Compound; Space group; System; Theory; Result; experiment
YAg₂Si₂; I4/mmm, tetragonal; -; GGA-PBEsol; heat of formation -0.5 eV atom⁻¹; -
AlPt; P4/mmm; -; r²SCAN; "ρ_calc 12.79 g/cm³; mean nearest-neighbour distance 2.656 Å; unit-cell parameter a 3.051 Å; c-axis length 3.098 Å; avg. NN distance at the Al site (12 neighbors) 2.787 Å"; AlPt (P213): density 12.8 g/cm³ (X-ray)
Sc₂AlGa; P4/mmm, tetragonal; -; SG4; Debye temperature from elastic constants 384.7 K; -
PtSSe; C2/m, monoclinic; -; RPA@r²SCAN; heat of formation -0.4 eV atom⁻¹; -
YAlPAs; P3m1, trigonal; -; HSE; calculated band gap E_g 1.9 eV; -
ZrRuRhGa; F-43m; +1.12% shear strain between [110] and [001]; r²SCAN; lowest zone-centre optic mode frequency (negative when imaginary) 174.8 cm⁻¹; -
hexagonal LiO; -; (0001) plane strained biaxially by +1.6%, remaining dimensions unchanged; DD-RSH-CAM; calculated smallest valence-to-conduction band gap at the same k-point 7.026 eV; unstrained LiO (P63/mmc): optical gap 3.0 eV (powder, 295 K, UV/Vis diffuse reflectance)
ThOsH₆; R3̄m, rhombohedral; -; GGA-PBEsol; atomic volume 8 Å³ per atom; -
Mg₃Ca; Pm3̄m, cubic; -; r²SCAN; DOS within ~0.2 eV of E_F 0.578 states/eV per atom; -
Li₂InGaTe₄; I4̄, tetragonal; -; GGA-PBEsol; atomic volume 31 Å³ per atom; -
Ba₂SeTe; P4/mmm, tetragonal; -; AFQMC; cohesive energy 4.386 eV atom⁻¹; -
VZrTa₂Ge₂; I4mm, tetragonal; -; HSE; atomic volume 17 Å³ per atom; -